PET-OMAD-S (machine-learned potential) predicts that Nb₂Ti₂Si₃Ge (space group #25) has a Hill-averaged shear modulus GH of 59.30 GPa, a Hill Young's modulus EH of 154.7 GPa, a polycrystalline Poisson's ratio ν (Hill average) of 0.304, a longitudinal wave velocity of the polycrystalline aggregate of 5.987 km/s, a vt (polycrystal) of 3.175 km/s and a Debye characteristic temperature from elastic data of 424.0 K.
PET-OMat-S (machine-learned potential) gives Al₄IrPd (space group #123) a Hill-averaged shear modulus GH of 56.43 GPa, a Hill Young's modulus EH of 146.3 GPa, an elastic stiffness c11 of 229.3 GPa, an elastic stiffness c12 of 31.28 GPa, an elastic stiffness c13 of 74.02 GPa and an elastic stiffness c33 of 274.2 GPa.
Measurements on LiF (Fm-3m) find a shear modulus of 48 GPa (cubic, 293 K, polycrystal average from single-crystal data), a Young's modulus of 116 GPa (cubic, 293 K, polycrystal average from single-crystal data), a C11 of 111.2 GPa (single crystal, 300 K), a C12 of 46 GPa (cubic, single crystal, 298 K) and a C44 of 62.8 GPa (NaCl type, single crystal). LDA predicts that LiF (lithium fluoride) has a Hill-averaged shear modulus GH of 62.28 GPa, a Hill Young's modulus EH of 150.8 GPa, an elastic stiffness c11 of 159.5 GPa, an elastic stiffness c12 of 50.61 GPa and an elastic stiffness c44 of 68.13 GPa.
Experimentally, CsF (NaCl structure, Fm-3m) has a shear modulus of 9.61 GPa (polycrystal, 298 K, Voigt-Reuss-Hill average of single-crystal constants, from single-crystal elastic constants) and a Young's modulus of 25.41 GPa (polycrystal, 298 K, Voigt-Reuss-Hill average of single-crystal constants, from single-crystal elastic constants). PBEsol gives CsCl-type CsF (space group Pm-3m) a Hill-averaged shear modulus GH of 11.06 GPa, a Hill Young's modulus EH of 29.72 GPa, an elastic stiffness c11 of 82.22 GPa, an elastic stiffness c12 of 6.45 GPa and an elastic stiffness c44 of 3.20 GPa.
PET-OMat-S (machine-learned potential) gives GaCo₃NbTa (space group #187) a Hill-averaged shear modulus GH of 84.89 GPa, a Hill Young's modulus EH of 222.6 GPa, an elastic stiffness c11 of 331.2 GPa, an elastic stiffness c12 of 111.2 GPa, an elastic stiffness c13 of 136.1 GPa and an elastic stiffness c33 of 340.2 GPa.
MACE-MPA-0 (machine-learned potential) gives Ru₂PbCaO₆ (space group #44) a Hill-averaged shear modulus GH of 44.73 GPa, a Hill Young's modulus EH of 122.5 GPa, a polycrystalline Poisson's ratio ν (Hill average) of 0.370, a longitudinal wave velocity of the polycrystalline aggregate of 5.430 km/s, a vt (polycrystal) of 2.469 km/s and a Debye characteristic temperature from elastic data of 358.6 K.
PBEsol predicts that HgZnSeTe (space group #156) has a Hill-averaged shear modulus GH of 18.12 GPa, a Hill Young's modulus EH of 48.57 GPa, an elastic stiffness c11 of 75.12 GPa, an elastic stiffness c12 of 40.42 GPa, an elastic stiffness c13 of 32.99 GPa and an elastic stiffness c33 of 93.91 GPa.
PBE predicts that ordered Cd₀.₅Zn₀.₅Se (space group #156) has a Hill-averaged shear modulus GH of 18.76 GPa, a Hill Young's modulus EH of 49.91 GPa, an elastic stiffness c11 of 73.01 GPa, an elastic stiffness c12 of 37.93 GPa and an elastic stiffness c13 of 31.89 GPa.